DFT results

compound, symmetry, case, measured, method, result
A15 GaV3, -, -, -, MACE-MPA-0 (machine-learned potential), volume 14 Å3/atom
In6O, #166, -, -, r²SCAN, volume 31 Å3/atom
GeO3Sn, #160, -, -, GW (G0W0@HSE06), computed energy band gap 3.0 eV
MoNV2, #129, -, -, GGA-PBEsol, volume 11 Å3/atom
C14H20CuF12N2O2, #13, under 1.5 GPa, -, PBEsol+SOC, magnetic moment per atom 0.0 μB/atom
C8H5NiS5, #4, under 3 GPa, "C8H5NiS5 (P21) at ambient pressure: volume 14.36 Å³/atom (293 K, diffraction)", r²SCAN+rVV10, volume 12 Å3/atom
Mg2AlVO6, R3, -, -, SevenNet-l3i5 (machine-learned potential), B0 154 GPa
Pb2AgCuS2F2, P-4m2, -, -, LAK, volume 19 Å3/atom